DFT results

Calculations on Fe<sub>4</sub>LuBaO<sub>7</sub> [No. 82] with r²SCAN yield a magnetization M of 1.31 μB per atom. Calculations on NaLiVF6 [P312] with vdW-DF-cx yield a magnetization M of 0.11 μB per atom. Calculations on Mn<sub>2</sub>CdGeO<sub>6</sub> [No. 146] with PBEsol yield a magnetization M of 0.20 μB per atom. With vdW-DF2, we obtain for La2Mn2O5 [Pbam] (+4.5% shear strain between [001] and [010]) a magnetization M of 0.80 μB per atom. Calculations on Ag<sub>2</sub>ErLaSi<sub>2</sub> [No. 164] with HSE06 yield a magnetization M of 0.51 μB per atom. Calculations on Pd<sub>3</sub>Ni<sub>4</sub> [No. 139] with PBEsol+SOC yield a magnetization M of 0.49 μB per atom. Calculations on SnRhU [No. 189] with HSE06 yield a magnetization M of 0.70 μB per atom. Calculations on SmS<sub>2</sub> [No. 57] with rVV10 yield a magnetization M of 1.57 μB per atom. With HSE06, we obtain for SnCo<sub>3</sub>Y<sub>3</sub> [No. 63] a magnetization M of 0.53 μB per atom. With rev-vdW-DF2+SOC, we obtain for CdI2-type VTe<sub>2</sub> a magnetization M of 0.26 μB per atom. With PBEsol, we obtain for Sn<sub>2</sub>Mn [No. 140] a magnetization M of 0.69 μB per atom. Calculations on ZrMnO4 [P21/c] with HSE06 yield a magnetization M of 0.00 μB per atom. With rVV10, we obtain for SnV<sub>2</sub>HfS<sub>8</sub> [No. 10] (spins antiparallel between neighbouring (001) planes) a magnetization M of 0.02 μB per atom. Calculations on RuRbF<sub>6</sub> [No. 166] with PBEsol0 yield a magnetization M of 0.38 μB per atom. With AM05, we obtain for MoNiMn<sub>2</sub>O<sub>6</sub> [No. 146] (pressure: 8 GPa) a magnetization M of 0.77 μB per atom. With PBEsol, we obtain for Zr<sub>2</sub>NbCr<sub>3</sub>N<sub>6</sub> [No. 156] (lattice fixed to that of Cr<sub>3</sub>NbTi<sub>2</sub>N<sub>6</sub>) a magnetization M of 0.50 μB per atom. With TM, we obtain for HfMn3Ga8 [P3m1] a magnetization M of 0.88 μB per atom. With r²SCAN, we obtain for FeKO<sub>3</sub> [No. 221] (parallel spins) a magnetization M of 0.86 μB per atom. With r2SCAN0, we obtain for GdRbSeS [No. 10] (lattice fixed to that of CsGdSeS) a magnetization M of 1.75 μB per atom. With v2-sregTM, we obtain for CuAu-type PtNi (under +1.5% shear between [001] and [100]) a magnetization M of 0.56 μB per atom. Experimentally, unstrained Ni0.5Pt0.5 (alloy, Fm-3m) has a saturation moment per atom of 0.22 μB (average moment per atom). Calculations on InAu<sub>2</sub>Fe [No. 47] (-1.5% axial strain in the [100] direction) with r²SCAN yield a magnetization M of 0.00 μB per atom. With r²SCAN, we obtain for CoRu5Sn6 [C2/m] a magnetization M of 0.39 μB per atom. Calculations on MnTbSb<sub>2</sub> [No. 129] with r²SCAN (remark: doubtful: the cell isn't fully relaxed) yield a magnetization M of 1.55 μB per atom. With sX-LDA, we obtain for VTi<sub>2</sub>S<sub>2</sub>Se<sub>4</sub> [No. 156] a magnetization M of 0.11 μB per atom.